According to r2SCAN meta-GGA, the (110) surface of β-NaFeO2-type LiGaS₂ (10.1 Å thick layer) has an electron affinity of 3.20 eV.
At the WC level, a (10-10) slab of ZnTe (thickness t ≈ 11 Å) shows an electron affinity of 3.46 eV.
At the PBE+D3(BJ) level, the (11-20) surface of LiBiO3 (R-3c) (10.8 Å film) shows an electron affinity of 6.94 eV.
According to DFT (PBEsol), a neutral Te vacancy (next to 3 Sb and 3 Sn) in a sheet of SnBiSbTe₄ (28 atoms per supercell) has an electron affinity of 4.30 eV.
At the DFT (PBE) level, the (010) surface of BiSb₃Se₃Te₃ (Cm) (8.3 Å thick layer) shows an electron affinity of 3.99 eV.
According to DFT (PBEsol), the (010) surface of ordered In₀.₄Ga₀.₆As (Cm) (4.1 Å thick layer) has an electron affinity of 3.68 eV.
At the PBE+D3(BJ) level, a nanosheet of GeAsSe shows an electron affinity of 3.57 eV.
In the lab, SnO2 (P42/mnm) shows an electron affinity of 4.8 eV. According to DFT (PBEsol), the (0001) surface of SnO2 (P3221) (8.4 Å film) has an electron affinity of 5.62 eV.
At the r2SCAN meta-GGA level, a sheet of Bi6Sb2Se11S shows an electron affinity of 4.91 eV.
According to rev-vdW-DF2, a nanosheet of ScGe₂SbSe₅ (P3m1) (1L) (remark: doubtful) has an electron affinity of 5.57 eV.
At the DFT (PBEsol) level, the (100) surface of ordered PbS₀.₅Se₀.₅ (Pmn2₁) (4.3 Å thick layer) shows an electron affinity of 3.27 eV.
According to DFT (PBEsol), the (11-20) surface of Zn5S4Se (R3m) (3.8 Å film) has an electron affinity of 3.17 eV.
According to DFT (PBEsol), the (010) surface of BeZnSTe (Cm) (3.9 Å film) has an electron affinity of 2.89 eV.
According to vdW-DF, the (100) surface of ordered PbSe₀.₆Te₀.₄ (C2/m) (12.7 Å thick layer) has an electron affinity of 3.77 eV.
At the PBE0@PBE level, a nanosheet of rhombohedral BiI₃ (1L) shows an electron affinity of 3.38 eV.
At the r2SCAN meta-GGA level, the (110) surface of tetragonal AgGaS₂ (10.2 Å thick layer) shows an electron affinity of 4.25 eV.
According to r2SCAN meta-GGA, the (11-20) surface of wurtzite CdO (P6₃mc) (5.5 Å thick layer) has an electron affinity of 4.75 eV.
At the DFT (PBEsol) level, the (11-20) surface of Al2NP (P3m1) (6.9 Å film) shows an electron affinity of 3.82 eV.
According to HSEsol, the (010) surface of Al₃As₂Sb (Imm2) (12.4 Å thick layer) has an electron affinity of 4.22 eV.
Measurements on the (100) surface of Ga2O3 (C2/m) find an electron affinity of 4 eV (single crystal, (100) face, photoemission spectroscopy). According to PBE+D3, the (100) surface of beta-Ga2O3 (C2/m) (11.9 Å film) has an electron affinity of 4.78 eV.
In experiments on GaAs (F-43m), the electron affinity is 4.07 eV (300 K). At the vdW-DF-C09 level, the (11-20) surface of wurtzite GaAs (P6₃mc) (4.0 Å thick layer) shows an electron affinity of 3.64 eV.
At the HSE06 hybrid DFT level, the (110) surface of ordered Sc₀.₅In₀.₅N (P4/mmm) (4.6 Å thick layer) shows an electron affinity of 3.56 eV.
At the r2SCAN meta-GGA level, a nanosheet of Si₄H (F substitution at the outermost H sites) shows an electron affinity of 5.72 eV.
According to PBE+D3(BJ), the (11-20) surface of ordered In₀.₅Ga₀.₅Sb (P3m1) (4.5 Å thick layer) has an electron affinity of 3.55 eV.